compound, space group, system, theory, remark, result, measured
CdPbSSe, No. 160, "(11-20) slab, 8.0 Å thin film", LDA, -, ionization energy 5.1 eV, -
Ge₈SSe₃Sn₄Te₈, No. 156, -, PBE, -, formation enthalpy -0.2 eV/atom, -
tin disulfide, No. 122, -, RPBE+D3, -, calculated band gap E_g 1.8 eV, SnS2 (P-3m1): band gap = 2.31 eV
chromium tantalate, No. 109, "(110) slab, 9.3 Å thin film", HSE06, -, calculated band gap E_g 3.6 eV, "bulk CrTaO4 (alloy, P42/mnm): band gap = 2.82 eV (UV-vis diffuse reflectance)"
intermetallic SrCu₂Ga, No. 166, "(11-20) slab, 4.2 Å thin film", r2SCAN, doubtful: it includes the strain energy of another functional's geometry, γ_surf 1.0 J/m², -
ferroelectric LiNbO3, R3c, "(11-20) surface, 10.4 Å film", r2SCAN, -, γ_surf 1.2 J/m², -
Al₂As₃Ga₅Sb₄, No. 160, -, PBEsol+D3, -, formation enthalpy -0.2 eV/atom, -
SnSiS2Te2, Pm, "sheet, 1 layer", PBE+D3(BJ), -, cleaving energy 0.4 J/m², -
CaCrO4, I41/amd, "(110) surface, 10.4 Å film", B3LYP, doubtful, ionization energy 8.7 eV, -
ordered AlAs₀.₅Sb₀.₅, No. 115, -, r2SCAN+D3(BJ), -, electron band mass 0.19 m0, -
AlN, Fm-3m, "(001) surface, 6.1 Å film", r2SCAN, -, γ_surf 1.6 J/m², -
ordered Sb₂Se₀.₅Te₂.₅, No. 12, -, PBE+D3(BJ), -, a-axis length 7.327 Å; b-axis length 4.230 Å; length of lattice vector c 19.86 Å, -
Cd3F2Br4, I4/mmm, -, PBE+D3, -, formation enthalpy -1.3 eV/atom, -
intermetallic V₂MoRu, No. 225, "neutral Mo-site vacancy, calculated in a cell of 32 atoms", r2SCAN, -, average nearest-neighbor outward relaxation at the defect site -0.051 Å; maximum host-atom displacement 0.051 Å, -
GeSi9, Cm, "P substituting for Si (site 1 of 5), 1 in 27", PBEsol, -, substitutional energy 0.2 eV, -
lanthanum nickel germanide (LaNi₂Ge₂), No. 139, "(100) slab, 4.2 Å thin film", PBEsol, -, E_vac − E_F 3.9 eV, -
As₂In₆P₃Sb, No. 157, "(10-10) slab, 19.5 Å thin film", HSE06, -, calculated band gap E_g 1.1 eV, -
intermetallic Mn₃Zn₂Al, No. 123, "(110) slab, 7.8 Å thin film", AM05, -, magnetic moment 1.5 μ_B/atom, -
ordered In₀.₂₅Ga₀.₂₅Al₀.₅N, No. 82, "(100) slab, 11.5 Å thin film", PBE, -, nearest-neighbor distance averaged over all atoms 1.898 Å; vertical distance between the film's topmost and bottommost nuclei 10.72 Å; shortest interatomic distance 1.490 Å, -
ordered Si₂.₅Ge₀.₅N₄, No. 6, -, HSE06, -, calculated band gap E_g 5.6 eV, -
beta-antimony tetroxide, No. 15, "(001) slab, 14.3 Å thin film", PBEsol, -, γ_surf 1.6 J/m², -
Y3InN4, R-3m, "neutral In vacancy, under +1.2% of biaxial strain in the (0001) plane ({111} on the underlying cubic axes), 32-atom cell", PBE, doubtful, net magnetic moment of the simulation cell (spin only) 1.073 Bohr magnetons, -
intermetallic ZrGa₂, No. 65, -, LDA, -, density of electronic states g(E) within roughly 0.2 eV on either side of the Fermi level 0.347 states/eV per atom, -
monoclinic indium germanate, -, "(110) slab, 16.0 Å thin film", TPSS, doubtful: it includes the strain energy of another functional's geometry, γ_surf 0.8 J/m², -
hcp iridium, -, "neutral B interstitial defect, pure-element reservoirs, 36-atom supercell", MS2, doubtful: it includes the strain energy of another functional's geometry, formation enthalpy 1.8 eV, -
intermetallic Ti₂Ag, No. 139, "neutral Ag-site vacancy, 27-atom cell, Ag-rich growth conditions", PBE, -, formation enthalpy 1.4 eV, -
indium gold sulfide (InAuS₃), No. 9, -, PBEsol, -, electron band mass 0.71 m0, -
ordered CrCl₁.₅Br₁.₅, No. 146, "nanosheet, 2L", rev-vdW-DF2, doubtful, ionization energy 6.0 eV, -
As₃B₂Ga, No. 44, -, PBE0@PBE, -, calculated minimum direct energy gap 2.198 eV, -
intermetallic GaPb₂Sn₂, No. 13, -, PET-OMat-S (machine-learned potential), -, lowest zone-center optical phonon frequency (negative if imaginary) 20.59 cm-1, -
sodium thallide, No. 227, "(001) slab, 17.3 Å thin film", PBE, -, γ_surf 0.3 J/m², -
Ga3N2As, I-4m2, "(100) surface, 5.3 Å film", PBE, -, nearest-neighbor distance averaged over all atoms 2.034 Å; vertical distance between the film's topmost and bottommost nuclei 4.589 Å; shortest interatomic distance 1.938 Å, -